AlGaS2Se [Cmc2_1, #36], +1.6% biaxial strain in the (010) plane
functional: r2SCAN+D3(BJ)
mean electron mass: 0.43 m_e

In2Cu3SnSb3 [Cm], +1.5% uniaxial strain along [010]
functional: PBEsol
uniaxial stress, positive in tension: 0.398 GPa

TiVFeCo [F-43m, #216]
functional: MACE-MPA-0 (machine-learned potential)
energy of formation: -0.2 eV/atom

ordered Hf0.5Ti0.5In0.5Al0.25Ga0.25 [Pmm2, #25]
functional: PBEsol
volume: 18 Å³/atom

IrSn [Cmcm, #63]
functional: PET-OMAD-S (machine-learned potential)
energy of formation: -0.2 eV/atom

Ir2Bi5O12 [C2/m, #12]
functional: r2SCAN
remark: doubtful: it includes the strain energy of another functional's geometry
energy of formation: -1.1 eV/atom

Ag6TaNbS8 [P-4m2]
functional: r2SCAN
hole mass (harmonic mean over directions): 0.770 m_e

VNi7 [Fm-3m, #225]
functional: optB86b-vdW
remark: doubtful: it includes the strain energy of another functional's geometry
energy of formation: -0.1 eV/atom

A15 niobium-tin [Pm-3n, #223]
functional: r2SCAN
volume: 19 Å³/atom
expt.: volume = 18.64 Å³/atom (diffraction)

C14H4S12 [P-1], at 6 GPa
functional: HISS
calculated smallest direct gap: 1.846 eV

Ti4InPbN2 [P-6m2]
functional: PET-MAD-S 1.6 (machine-learned potential)
remark: without LO-TO splitting
top optical phonon: 525 cm-1

NiTa2Ge2 [C2/m, #12]
functional: PBEsol
volume: 15 Å³/atom

ordered Si0.5Ge0.5O2 [Cmmm, #65]
functional: mBJ
mean electron mass: 0.40 m_e

MnCu2Ga [F-43m, #216]
functional: PBEsol
density of states within about 0.2 eV of the Fermi level: 0.421 states/eV per atom
mean Fermi velocity: 5.982 10⁵ m/s
spin polarisation near the Fermi level: -15.39 %
shear modulus (Hill average): 34.61 GPa
Young's modulus (Hill average): 95.92 GPa
largest spin moment on one atom: 3.170 μB

MgCdScN [P2_1/m, #11], Pm order with 56% unlike pairs
functional: r2SCAN
density: 4.595 g/cm³
mean distance to the nearest neighbour: 2.361 Å

LaLu2O4 [Cmcm, #63]
functional: rVV10
remark: doubtful: it includes the strain energy of another functional's geometry
energy of formation: -3.5 eV/atom

Pb4H6Cl10Si4 [P-1, #2]
functional: HLE17
remark: doubtful
mean electron mass: 2.54 m_e

LuVNO [P4/mmm, #123]
functional: HSE06
lattice constant a: 3.254 Å
lattice constant c: 4.481 Å
density: 8.959 g/cm³
mean distance to the nearest neighbour: 2.240 Å
shortest distance from O to its first shell of neighbours: 2.240 Å
longest distance from O to its first shell of neighbours: 2.301 Å

Nb8Fe [Fmmm]
functional: r2SCAN
density of states within about 0.2 eV of the Fermi level: 0.979 states/eV per atom

MgInSnSb [P4mm, #99]
functional: PBEsol
volume: 25 Å³/atom

Co2Ag3Ni3 [Amm2]
functional: HSE06
remark: doubtful: it includes the strain energy of another functional's geometry
energy of formation: 0.1 eV/atom

Pd4Au5 [C2/m, #12]
functional: PBEsol
remark: doubtful: two programs disagree under PBEsol
extinction coefficient at 589 nm: 3.560
refractive index at 193 nm: 1.353

indium bismuthide [P4/nmm, #129], -2% uniaxial strain along [110]
functional: PBEsol
remark: doubtful: it relaxed to a cell whose proportions differ from the given one's by over 8%
volume: 29 Å³/atom
expt.: unstrained InBi (P4/nmm): volume = 29.88 Å³/atom (diffraction)

Ni2PtAl3 [Cmmm]
functional: HISS
calculated band gap: 0.0 eV

Co2Pt5Ni3 [C2/m, #12]
functional: PBEsol+SOC
net moment: 0.7 μB/atom

ScAgSe2 [P-3m1], +2.25% biaxial strain in the (10-10) plane, other dimensions held
functional: mBEEF
calculated smallest direct gap: 1.838 eV

Sc3Hf2N4 [R-3m, #166], +0.5% uniaxial strain along [0001]
functional: r2SCAN+D3(BJ)-ATM
density of states within about 0.2 eV of the Fermi level: 0.314 states/eV per atom
energy relative to the unstrained cell: 0.324 meV/atom
uniaxial stress, positive in tension: 1.522 GPa

VMnGaC [P6_3mc, #186]
functional: PBEsol
density of states within about 0.2 eV of the Fermi level: 0.684 states/eV per atom
spin polarisation near the Fermi level: 17.80 %
largest spin moment on one atom: 1.629 μB
magnetocrystalline anisotropy (positive for an easy axis): -0.031 meV/atom
magnetocrystalline anisotropy per volume (positive for an easy axis): -0.437 MJ/m³
orbital moment of the most magnetic element: 0.006 μB

NiGeO3 [R-3, #148]
functional: rigid-ion Morse (force field)
lowest optical phonon at the zone centre (negative if imaginary): 169.2 cm⁻¹

TiRh4Zn2Ge [P4/mmm, #123]
functional: r2SCAN
energy of formation: -0.7 eV/atom

Hf2VNiSi4 [Pmm2], on the lattice of Hf2TiNiSi4
functional: r2SCAN
density of states within about 0.2 eV of the Fermi level: 0.552 states/eV per atom

ordered Cd0.2Zn0.8Se [I-4m2, #119]
functional: PBEsol
hole mass (harmonic mean over directions): 0.206 m_e